BeBrCl (No. 55), uniaxial strain ε = -1% along [001]
functional: MACE-MPA-0+D3(BJ) (machine-learned potential)
cell volume per atom: 25.1 Å³ per atom

TaMo2N3 (No. 187), uniaxial strain ε = +2% along [0001]
functional: PET-OMat-S (machine-learned potential)
cell volume per atom: 10.4 Å³ per atom

NiAs-type niobium monosulfide
functional: DFT (LDA)
cell volume per atom: 14.8 Å³ per atom
experiment: volume 15.42 Å³/atom (diffraction)

PbMg4SeTe4 (R3m)
functional: DFT (r2SCAN)
cell volume per atom: 34.3 Å³ per atom

Co2NiRuSi8 (Pmm2)
functional: AM05
remark: doubtful: it includes the strain energy of another functional's geometry
enthalpy of formation: -0.52 eV/atom

YTe2I2, 2D sheet
functional: hybrid DFT (HSE06)
calculated smallest direct gap: 1.828 eV

tin(IV) chloride (No. 13)
functional: DFT (LDA)
calculated smallest direct gap: 1.910 eV

AgLiCuS2 (No. 119), P = 2 GPa
functional: DFT (PBEsol)
near-Fermi-level density of states (DOS, window half-width ≈ 0.2 eV): 0.542 states/eV per atom

strontium hexaboride (No. 221), -2.4% [110] uniaxial strain, lateral dimensions fixed
functional: vdW-DF-C09
lowest optical phonon frequency at Γ (imaginary shown as negative): 166.4 cm⁻¹

In2GaP3 (No. 44)
functional: DFT (PBEsol)
calculated electronic band gap: 0.80 eV

yttrium orthoaluminate (No. 156)
functional: GW (G0W0 from LDA)
calculated electronic band gap: 4.55 eV

GeSb2Se2Te2, sheet, +1.5% biaxial strain in its plane
functional: DFT (PBEsol)
ΔE vs. the undeformed cell: 3.174 meV per atom
average in-plane stress (tensile positive): 1.659 N/m
reciprocal of the direction-averaged inverse hole effective mass: 2.493 m_e

VCuCl2F (No. 12), P = 3 GPa
functional: DFT (PBEsol)
remark: doubtful: it relaxed to a cell whose proportions differ from the given one's by over 8%
largest on-site spin moment: 2.288 μ_B

HfZrCrN3 (Imm2)
functional: DFT (PBEsol)
remark: doubtful
enthalpy of formation: -1.46 eV/atom

Al4SbAs3 (No. 25)
functional: DFT (r2SCAN)
polycrystalline transverse sound velocity: 3.271 km s⁻¹
θD from elastic constants: 372.9 K

BaSi2O5 (C2/m)
functional: DFT (PBEsol)
cell volume per atom: 11.3 Å³ per atom
experiment: BaSi2O5 (Pnma): volume 15.05 Å³/atom (diffraction)

Fe4CoPdNi2 (No. 38)
functional: DFT (PBEsol)
enthalpy of formation: 0.04 eV/atom

In4As3P (No. 215)
functional: DFT (LDA)
Vickers hardness (empirical model): 4.357 GPa
polycrystalline longitudinal elastic wave velocity vl: 4.273 km s⁻¹
polycrystalline transverse sound velocity: 2.288 km s⁻¹
θD from elastic constants: 253.8 K

MgCd4Se5 (No. 119)
functional: PET-OMAD-S (machine-learned potential)
cell volume per atom: 27.7 Å³ per atom

Mg3SSe2 (No. 156), -1.5% [11-20] uniaxial strain, lateral dimensions fixed
functional: PBE0@PBE
calculated electronic band gap: 4.21 eV

rutile molybdenum dioxide, TiO2 (rutile) type input geometry
functional: DFT (PBEsol)
net magnetic moment μ: 0.65 μ_B/atom

Na2NiTiO4 (No. 10)
functional: DFT (PBE)
minimum distance from Ti to its nearest neighbors: 1.969 Å
maximum first-shell bond length around titanium: 2.030 Å

TiCoAl2 (No. 160)
functional: EAM (force field)
remark: doubtful: it relaxed to a cell whose proportions differ from the given one's by over 8%
cell volume per atom: 15.5 Å³ per atom

SZO (No. 221), at the lattice parameters of SrTiO3
functional: DFT (PBE)
me*: 0.44 m_e

Mn2ZnAl (No. 123), uniaxial strain ε = -0.8% along [001]
functional: DFT (PBEsol)
cell parameter a: 2.714 Å
length of lattice vector c: 6.918 Å
ρ: 6.591 g/cm³
⟨dNN⟩: 2.583 Å
minimum distance from Mn to its nearest neighbors: 2.583 Å
maximum first-shell bond length around manganese: 2.714 Å

Pb2ZnSeTe2 (P-3m1)
functional: DFT (PBE)
remark: without LO-TO splitting
highest phonon wavenumber at q = 0 (without LO–TO splitting): 136 cm⁻¹

B2 LuAu (Pm-3m)
functional: MACE-MPA-0 (machine-learned potential)
B0: 97 GPa

Au3Ag3Sn2 (No. 38), (001) plane strained biaxially by -2.4%
functional: MACE-MPA-0 (machine-learned potential)
cell volume per atom: 19.4 Å³ per atom

NaBrF2 (R-3m)
functional: PET-MAD-S 1.6 (machine-learned potential)
lowest optical phonon frequency at Γ (imaginary shown as negative): -86.63 cm⁻¹

Li2BiNbO6 (No. 148)
functional: MACE-MPA-0 (machine-learned potential)
enthalpy of formation: -1.97 eV/atom

RuNiAl2 (No. 123)
functional: PW91
near-Fermi-level density of states (DOS, window half-width ≈ 0.2 eV): 0.365 states/eV per atom
average Fermi velocity: 5.187 10⁵ m/s
Hill-averaged shear modulus GH: 104.2 GPa
Hill-averaged Young's modulus: 263.1 GPa
elastic constant C11: 292.9 GPa
elastic constant C12: 132.8 GPa

Na2AuP (No. 63), uniaxial strain ε = +0.5% along [001]
functional: DFT (PBE)
maximum first-shell bond length around phosphorus: 2.407 Å
mean transverse normal strain: -0.117 %